First-principles data

We ran MEAM (force field) on tetrataenite (FeNi) (+3% biaxial strain parallel to (110)) and found that its V/N is 11.8 Å³ per atom. Experimentally, unstrained FeNi (P4/mmm) has a volume of 11.49 Å³/atom (diffraction).
We ran PBEsol on BiFeLaO6Sc (space group #146) (+1.5% uniaxial strain parallel to [0001]) (remark: not the ground state) and found that its net magnetic moment μ is 0.50 Bohr magnetons per atom.
We ran PBEsol on wolframite-type O4WZn (+2% biaxial strain parallel to (100)) and found that its calculated minimum vertical band gap is 2.720 eV.
When rutile O2Sn is calculated with MACE-MPA-0 (machine-learned potential), the V/N is 12.5 Å³ per atom. In experiments on O2Sn (P42/mnm), the volume is 11.92 Å³/atom (diffraction).